Simulation summary

crystal	space group	system	observed	method	calculated energy band gap [eV]
KO3Br	R3m	-	-	DFT-LDA	2.90
ThCl<sub>4</sub> (thorium(IV) chloride)	I4<sub>1</sub>/amd	(110) surface plane, thickness t = 17.9 Å	-	r2SCAN meta-GGA	4.08
BiSbSe<sub>2</sub>I<sub>2</sub>	Pmc2<sub>1</sub>	2D form, layer count 2	-	DFT-LDA	1.32
B<sub>2</sub>NP	R3m	-	-	DFT (PBE)	0.34
Hf<sub>3</sub>CN<sub>2</sub> (010) surface	Immm	thickness t = 6.9 Å	-	revPBE	0.00
rock-salt cesium fluoride	Fm-3m	-	band gap = 9.9 eV	B3LYP	7.57
Ge4H	-	sheet	-	HSE06 hybrid DFT	0.76
AgCuS	Cmcm	-	AgCuS (room-temperature orthorhombic (beta), Cmc21): band gap = 1.25 eV (powder, 300 K, diffuse reflectance)	HSE06 hybrid DFT	1.09